{"formula": "orthorhombic Zr2Sn", "sg": "#65", "xc": "DFT-PBEsol", "remark": "without LO-TO splitting", "maximum zone-center phonon frequency (no LO-TO splitting) [cm⁻¹]": 215}
{"formula": "CuPdAs", "sg": "P4/nmm", "xc": "PET-MAD-S 1.6 (machine-learned potential)", "remark": "without LO-TO splitting", "maximum zone-center phonon frequency (no LO-TO splitting) [cm⁻¹]": 204}
{"formula": "tetragonal MgNiO2", "sg": "#141", "case": "+2% biaxial strain in the (001) plane", "xc": "DFT-PBEsol", "remark": "not the ground state; without LO-TO splitting", "maximum zone-center phonon frequency (no LO-TO splitting) [cm⁻¹]": 498}
{"formula": "orthorhombic InAl4SbAs4", "sg": "#44", "xc": "DFT-PBEsol", "remark": "without LO-TO splitting", "maximum zone-center phonon frequency (no LO-TO splitting) [cm⁻¹]": 364}
{"formula": "rhombohedral InGa3P3Sb", "sg": "#160", "xc": "SevenNet-0 (machine-learned potential)", "remark": "without LO-TO splitting", "maximum zone-center phonon frequency (no LO-TO splitting) [cm⁻¹]": 344}
{"formula": "tetragonal InGaAsP", "sg": "#115", "xc": "DFT-r2SCAN", "remark": "without LO-TO splitting", "maximum zone-center phonon frequency (no LO-TO splitting) [cm⁻¹]": 347}
{"formula": "orthorhombic Zn4Se3Te", "sg": "#25", "case": "+1.8% shear strain between [100] and [001]", "xc": "r²SCAN+rVV10", "remark": "without LO-TO splitting", "maximum zone-center phonon frequency (no LO-TO splitting) [cm⁻¹]": 240}
{"formula": "monoclinic Na3La3S3Te2Se", "sg": "#8", "xc": "HISS", "remark": "without LO-TO splitting", "maximum zone-center phonon frequency (no LO-TO splitting) [cm⁻¹]": 226}
{"formula": "orthorhombic TaRuNiCu", "sg": "#47", "case": "-2.4% biaxial strain in the (001) plane", "xc": "DFT-HSE06", "remark": "without LO-TO splitting", "maximum zone-center phonon frequency (no LO-TO splitting) [cm⁻¹]": 262}
{"formula": "MgHgGe2As4", "sg": "I-4", "xc": "DFT-PBEsol", "remark": "without LO-TO splitting", "maximum zone-center phonon frequency (no LO-TO splitting) [cm⁻¹]": 291}
{"formula": "InB3P3Sb", "sg": "P3m1", "xc": "DFT-PBEsol", "remark": "without LO-TO splitting", "maximum zone-center phonon frequency (no LO-TO splitting) [cm⁻¹]": 737}
{"formula": "MgCd3Hg2Te6", "sg": "P3m1", "xc": "DFT-PBEsol", "remark": "without LO-TO splitting", "maximum zone-center phonon frequency (no LO-TO splitting) [cm⁻¹]": 258}
{"formula": "rhombohedral Al5As2P3", "sg": "#160", "case": "+1.5% biaxial strain in the (0001) plane, other dimensions held", "xc": "DFT-PBEsol", "remark": "without LO-TO splitting", "maximum zone-center phonon frequency (no LO-TO splitting) [cm⁻¹]": 441}
{"formula": "rhombohedral Ba2LaBiO6", "sg": "#148", "xc": "DFT-r2SCAN", "remark": "without LO-TO splitting", "maximum zone-center phonon frequency (no LO-TO splitting) [cm⁻¹]": 648}
{"formula": "BaO", "sg": "P63mc", "measured": "BaO (Fm-3m): highest zone-centre phonon 146 cm⁻¹ (infrared TO mode)", "xc": "r²SCAN+D3(BJ)-ATM", "remark": "without LO-TO splitting", "maximum zone-center phonon frequency (no LO-TO splitting) [cm⁻¹]": 376}
{"formula": "orthorhombic AuBiOSe", "sg": "#67", "xc": "DFT-PBEsol", "remark": "without LO-TO splitting", "maximum zone-center phonon frequency (no LO-TO splitting) [cm⁻¹]": 392}
{"formula": "tetragonal YInSc2Te2", "sg": "#99", "case": "-0.8% biaxial strain in the (001) plane", "xc": "PET-OMat-S (machine-learned potential)", "remark": "without LO-TO splitting", "maximum zone-center phonon frequency (no LO-TO splitting) [cm⁻¹]": 252}
{"formula": "monoclinic Ba2YAu5S6", "sg": "#12", "xc": "PET-MAD-S 1.6 (machine-learned potential)", "remark": "without LO-TO splitting", "maximum zone-center phonon frequency (no LO-TO splitting) [cm⁻¹]": 331}
{"formula": "CdZn2SeTe2", "sg": "P2", "xc": "DFT-HSE06", "remark": "without LO-TO splitting", "maximum zone-center phonon frequency (no LO-TO splitting) [cm⁻¹]": 198}
{"formula": "cubic AlNbO4", "sg": "#216", "case": "on the lattice of GaNbO4", "xc": "DFT-PBEsol", "remark": "without LO-TO splitting", "maximum zone-center phonon frequency (no LO-TO splitting) [cm⁻¹]": 953}
{"formula": "Cs4AuCuAs2", "sg": "C2/m", "case": "+1.5% uniaxial strain along [100], other dimensions held", "xc": "DFT-PBEsol", "remark": "without LO-TO splitting", "maximum zone-center phonon frequency (no LO-TO splitting) [cm⁻¹]": 263}
{"formula": "BaZnGa", "sg": "P63/mmc", "case": "on the lattice of SrZnGa", "xc": "HSEsol", "remark": "doubtful: it relaxed to a cell whose proportions differ from the given one's by over 8%; without LO-TO splitting", "maximum zone-center phonon frequency (no LO-TO splitting) [cm⁻¹]": 198}
{"formula": "tetragonal KNbO3", "measured": "KNbO3 (orthorhombic perovskite, Amm2): highest zone-centre phonon 600 cm⁻¹ (ceramic, 300 K, Raman)", "xc": "SevenNet-l3i5 (machine-learned potential)", "remark": "without LO-TO splitting", "maximum zone-center phonon frequency (no LO-TO splitting) [cm⁻¹]": 631}
{"formula": "orthorhombic CdZn2Se2Te", "sg": "#36", "xc": "Stillinger-Weber (force field)", "remark": "without LO-TO splitting", "maximum zone-center phonon frequency (no LO-TO splitting) [cm⁻¹]": 325}
{"formula": "tetragonal In2Al3As5", "sg": "#119", "case": "at 1 GPa", "xc": "DFT-r2SCAN", "remark": "without LO-TO splitting", "maximum zone-center phonon frequency (no LO-TO splitting) [cm⁻¹]": 380}
{"formula": "LaIrZn", "sg": "P-6m2", "case": "+0.8% uniaxial strain along [1-100]", "xc": "DFT-r2SCAN", "remark": "without LO-TO splitting", "maximum zone-center phonon frequency (no LO-TO splitting) [cm⁻¹]": 218}
{"formula": "orthorhombic WPt2", "sg": "#71", "xc": "BLYP", "remark": "without LO-TO splitting", "maximum zone-center phonon frequency (no LO-TO splitting) [cm⁻¹]": 167}
{"formula": "Cs2Ga2As2O", "sg": "C2/m", "case": "+2.25% shear strain between [100] and [010]", "xc": "DFT-r2SCAN", "remark": "without LO-TO splitting", "maximum zone-center phonon frequency (no LO-TO splitting) [cm⁻¹]": 639}
{"formula": "LaCoAl5", "sg": "P4/mmm", "case": "at 4.5 GPa", "xc": "MACE-MPA-0 (machine-learned potential)", "remark": "without LO-TO splitting", "maximum zone-center phonon frequency (no LO-TO splitting) [cm⁻¹]": 388}
{"formula": "MgPb3Ga4O10", "sg": "P1", "xc": "DFT-r2SCAN", "remark": "without LO-TO splitting", "maximum zone-center phonon frequency (no LO-TO splitting) [cm⁻¹]": 722}
{"formula": "LuHfSbO6", "sg": "P312", "xc": "DFT-r2SCAN", "remark": "without LO-TO splitting", "maximum zone-center phonon frequency (no LO-TO splitting) [cm⁻¹]": 677}
{"formula": "monoclinic AgCdBi", "sg": "#12", "xc": "DFT-r2SCAN", "remark": "without LO-TO splitting", "maximum zone-center phonon frequency (no LO-TO splitting) [cm⁻¹]": 134}